Simulation summary

| Compound | Space group | System | Functional | IP [eV] | measured |
|---|---|---|---|---|---|
| ScAlGe3O9 | P-1 | (10-3) surface | r2SCAN | 7.48 | - |
| ordered Ge$_{0.5}$Si$_{0.5}$ | Pnma | (100) surface plane | r2SCAN+rVV10 | 4.95 | - |
| W$_{4}$SbAs$_{2}$Se$_{8}$ | P$\bar{1}$ | (001) surface plane | r2SCAN+D4 | 4.94 | - |
| BaSc$_{2}$Te$_{4}$ | Pnma | (100) surface plane | r2SCAN | 4.23 | - |
| Be$_{5}$Ge$_{2}$Si$_{3}$N$_{10}$ | Pna2$_{1}$ | (110) surface plane | r2SCAN | 5.22 | - |
| γ-TeO2 | P212121 | (110) surface | r2SCAN | 6.34 | - |
| GeSe (germanium selenide) | R$\bar{3}$m | (0001) surface plane | r2SCAN+D4 | 4.58 | GeSe (orthorhombic layered, Pnma): ionisation energy = 5.48 eV (XPS) |
| Nb$_{7}$VO$_{20}$ | Immm | (110) surface plane | r2SCAN | 6.74 | - |